Calculations on BaCaAl4O8 (space group Pm) ((100) plane strained biaxially by -2.25%) with PET-OMat-S (machine-learned potential) yield a volume of 11.3 Å³/atom.

Calculations on SnSi8C (space group R3m) with LDA yield a volume of 18.7 Å³/atom.

Calculations on Al$_{5}$Co$_{2}$Ni (space group I4mm, #107) (-2.4% uniaxial strain along [100]) with LDA yield a density of states within about 0.2 eV of the Fermi level of 0.551 states/eV per atom.

Calculations on AsPRb$_{2}$Si (space group Ima2, #46) with mTASK yield a hole mass (harmonic mean over directions) of 1.075 m_e.

With r2SCAN+rVV10, we obtain for Bi2GaSbTe6 (space group P1) a formation energy of -0.22 eV/atom.

Experiment gives Li (Fm-3m) a volume of 21.35 Å³/atom (diffraction). Calculations on Li (space group Fm-3m) with GGA-PBEsol yield a volume of 20.0 Å³/atom.

Calculations on CrNbO$_{3}$ (space group R$\bar{3}$, #148) with GGA-PBEsol yield a density of states within about 0.2 eV of the Fermi level of 0.445 states/eV per atom, a spin polarisation near the Fermi level of 13.96 % and a largest spin moment on one atom of 2.475 μB.

Calculations on Mg4ZnSeTe4 (space group Cm) with r²SCAN (remark: doubtful) yield a hole mass (harmonic mean over directions) of 0.464 m_e.

Calculations on CaF$_{6}$Re (space group R$\bar{3}$, #148) (-0.8% uniaxial strain along [0001]) with LDA yield a largest spin moment on one atom of 2.158 μB.

With rVV10, we obtain for C$_{10}$H$_{8}$N$_{2}$ (space group P2$_{1}$/c, #14) an electron effective mass of 4.77 m_e.

With HSE06+D3(BJ), we obtain for AgO$_{7}$S$_{2}$Ta (space group Cmcm, #63) (+1.6% biaxial strain in the (100) plane) a theoretical smallest direct gap of 3.646 eV.

With GGA-PBEsol, we obtain for Al$_{5}$NiTiW (space group P2, #3) a density of states within about 0.2 eV of the Fermi level of 0.600 states/eV per atom.